First-principles data

trigonal W2MoTe4Se2 in #156 by r2SCAN+rVV10 -> computed least direct gap 0.48 eV, computed band gap with spin-orbit coupling 0.23 eV
orthorhombic Cu3TaSe2S2 in #35, electrons in the conduction band by HSE06 + SOC -> highest power factor over relaxation time (300 K) 17 ×10¹⁰ W/(m K² s), highest power factor over relaxation time (600 K) 33 ×10¹⁰ W/(m K² s), highest power factor over relaxation time (900 K) 39 ×10¹⁰ W/(m K² s)
monoclinic LaSbO4 in #15 by r2SCAN meta-GGA -> mean phonon frequency (La) 141 cm-1, mean phonon frequency (Sb) 228 cm-1, mean phonon frequency (O) 426 cm-1
tetragonal ordered In0.5Al0.5P in #122 by r2SCAN meta-GGA -> vibrational free energy (50 K) 47 meV/atom, vibrational free energy (100 K) 45 meV/atom, vibrational free energy (200 K) 31 meV/atom, vibrational free energy (298 K) 9 meV/atom, vibrational free energy (600 K) -100 meV/atom, vibrational free energy (1000 K) -301 meV/atom
Sr6NiRu2O12 in C2/m by r2SCAN+U and HSE06 -> electronic permittivity 4.97, ionic permittivity 12.7, refractive index 2.23, birefringence 0.172, reflectance below the gap 0.145, electronic polarisability 39.1 Å³ per formula unit
AuGeSiP3 in Cm by r2SCAN meta-GGA (remark: without LO-TO splitting) -> highest zone-center phonon frequency 490 cm⁻¹
rhombohedral ordered Cd0.2Zn0.8Se in #160 by r2SCAN meta-GGA -> percent change of axes for 1 percent of volume (a) 0.35, percent change of axes for 1 percent of volume (c) 0.30
trigonal Hf3C2N in #164 by PBEsol + SOC -> plasma energy 5.4 eV, root mean square Fermi speed 0.93 ×10⁶ m/s, states of both spins at Fermi level 0.16 per eV per atom, electron phonon coupling lambda 0.28, transport electron phonon coupling 0.33, phonon energy below which half of the transport coupling lies 50 meV
rhombohedral Ca3SeO6 in #148, holes in the valence band by HSE06 + SOC -> Seebeck coefficient at 900 K (doping 1e+18 per cm³) 852 μV/K, Seebeck coefficient at 900 K (doping 1e+19 per cm³) 654 μV/K, Seebeck coefficient at 900 K (doping 1e+20 per cm³) 456 μV/K, Seebeck coefficient at 900 K (doping 1e+21 per cm³) 258 μV/K
monoclinic Gd2Si2O7 in #12 by HSE06 hybrid DFT -> electronic permittivity 3.03, refractive index 1.74, birefringence 0.068, reflectance below the gap 0.073, electronic polarisability 14.3 Å³ per formula unit
tetragonal ordered MgTe0.8S0.2 in #119, 300 K by r2SCAN+rVV10 -> lattice thermal conductivity within one 100 nm grain (a) 4.7 W/(m K), lattice thermal conductivity within one 100 nm grain (b) 4.7 W/(m K), lattice thermal conductivity within one 100 nm grain (c) 2.1 W/(m K)
α-cristobalite AlPO4 by r2SCAN meta-GGA -> strongest Raman line 277 cm-1, strongest Raman line percent of area 23, strongest Raman line efficiency 16 ×10⁻⁹ per cm per sr, total Raman efficiency 69 ×10⁻⁹ per cm per sr, mean electronic permittivity 2.14 [measured: AlPO4 (P3221): electronic permittivity 2.35 (along c, optical value quoted from Weber's handbook)]
orthorhombic Cu2HgSiSe2S2 in #42, electrons in the conduction band by r2SCAN + SOC (remark: The undoped crystal's own electrons and holes change the coefficient by 10 μV/K or more up to 10¹⁸ per cm³ at 600 K and up to 10¹⁹ at 900 K, and the second set's often at heavier doping and lower temperature too. Those values hang on the gap, and on giving electrons and holes the same relaxation time. r2SCAN usually makes a gap too narrow. HSE06 gives these bands a gap of 1.30 eV) -> highest power factor over relaxation time (300 K) 5.1 ×10¹⁰ W/(m K² s), highest power factor over relaxation time (600 K) 16 ×10¹⁰ W/(m K² s), highest power factor over relaxation time (900 K) 30 ×10¹⁰ W/(m K² s)
monoclinic Nd2O2(O2) in #12, 600 K by r2SCAN meta-GGA -> lattice thermal conductivity within one 100 nm grain (a) 4.5 W/(m K), lattice thermal conductivity within one 100 nm grain (b) 4.2 W/(m K), lattice thermal conductivity within one 100 nm grain (c) 3.1 W/(m K)
cubic Mg2FeH6 in #225 by r2SCAN meta-GGA -> band gap's slope at 300 K (by thermal expansion) -0.08 meV/K, band gap's zero point shift (by thermal expansion) -37 meV, band gap's shift at 300 K (by thermal expansion) -51 meV
monoclinic CuCrZrS4 in #8 by r2SCAN meta-GGA -> rms displacement at 298 K (Zr, a) 0.112 Å, rms displacement at 298 K (Zr, b) 0.080 Å, rms displacement at 298 K (Zr, c) 0.098 Å, rms displacement at 298 K (S, a) 0.088 Å, rms displacement at 298 K (S, b) 0.084 Å, rms displacement at 298 K (S, c) 0.090 Å
trigonal La3Ga3Al2SnO14 in #150 by r2SCAN meta-GGA -> vibrational free energy (50 K) 69 meV/atom, vibrational free energy (100 K) 67 meV/atom, vibrational free energy (200 K) 57 meV/atom, vibrational free energy (298 K) 39 meV/atom, vibrational free energy (600 K) -49 meV/atom, vibrational free energy (1000 K) -221 meV/atom
VZnGa2 in I-4m2 by r2SCAN meta-GGA -> volume 14 Å³ per atom
KSbF6 in P42/mcm, holes by r2SCAN + SOC (remark: The holes are so heavy that they may hop rather than move in bands, which the calculation assumes) -> Seebeck coefficient at 300 K (doping 1e+18 per cm³) 806 μV/K, Seebeck coefficient at 300 K (doping 1e+19 per cm³) 608 μV/K, Seebeck coefficient at 300 K (doping 1e+20 per cm³) 410 μV/K, Seebeck coefficient at 300 K (doping 1e+21 per cm³) 219 μV/K
orthorhombic ZnV3O8 in #45 by r2SCAN+U and HSE06 -> electronic permittivity 4.35, ionic permittivity 8.03, refractive index 2.09, birefringence 0.008, reflectance below the gap 0.124, electronic polarisability 18.6 Å³ per formula unit
tetragonal CaSeO4 in #88, holes in the valence band by r2SCAN + SOC (remark: The holes are so heavy that they may hop rather than move in bands, which the calculation assumes) -> Seebeck coefficient at 900 K (doping 1e+18 per cm³) 900 μV/K, Seebeck coefficient at 900 K (doping 1e+19 per cm³) 701 μV/K, Seebeck coefficient at 900 K (doping 1e+20 per cm³) 503 μV/K, Seebeck coefficient at 900 K (doping 1e+21 per cm³) 304 μV/K
rhombohedral Bi3ScO6 in #148, electrons in the conduction band by HSE06 + SOC -> Seebeck coefficient at 300 K (doping 1e+18 per cm³) -586 μV/K, Seebeck coefficient at 300 K (doping 1e+19 per cm³) -388 μV/K, Seebeck coefficient at 300 K (doping 1e+20 per cm³) -197 μV/K, Seebeck coefficient at 300 K (doping 1e+21 per cm³) -64 μV/K
Na8Cu5O10 in Cm by r2SCAN meta-GGA -> rms displacement at 298 K (Na, a) 0.122 Å, rms displacement at 298 K (Na, b) 0.159 Å, rms displacement at 298 K (Na, c) 0.114 Å, rms displacement at 298 K (Cu, a) 0.106 Å, rms displacement at 298 K (Cu, b) 0.082 Å, rms displacement at 298 K (Cu, c) 0.084 Å
tetragonal Sc3Ru2Pd in #123 by r2SCAN meta-GGA -> plasma energy 4.8 eV, root mean square Fermi speed 0.63 ×10⁶ m/s, states of both spins at Fermi level 0.37 per eV per atom, electron phonon coupling lambda 0.16, transport electron phonon coupling 0.15, phonon energy below which half of the transport coupling lies 19 meV
trigonal MnInGaF6 in #149 by r2SCAN+U and HSE06 -> highest polar longitudinal frequency 514 cm-1
tetragonal AgCuInGaTe4 in #82 by r2SCAN+rVV10 -> formation energy -0.3 eV per atom
cubic Pt3Bi2Se2 in #199 by r2SCAN meta-GGA -> highest mode slope 1.9 cm-1/GPa, highest mode Gruneisen parameter 0.67, least Gruneisen parameter of modes from 50 cm-1 0.2, bulk modulus 78 GPa
Mg4NF5 in C2/m by r2SCAN meta-GGA -> isochoric specific heat at 298 K 0.967 J/(g K)
tetragonal NiCu in #129 by DFT (PBEsol) -> current weighted mean free path at 300 K 45 nm, currents spin polarisation towards the majority 88 %
Fe2P2O7 in P21/c by r2SCAN+U -> rms displacement at 298 K (O, a) 0.104 Å, rms displacement at 298 K (O, b) 0.105 Å, rms displacement at 298 K (O, c) 0.112 Å
orthorhombic BaGeO3 in #19 by r2SCAN meta-GGA -> Frohlich binding (hole) 457 meV, Frohlich binding (electron) 122 meV
Mg2TaN3 in C2/m by r2SCAN meta-GGA -> mean longitudinal polar phonon 78 meV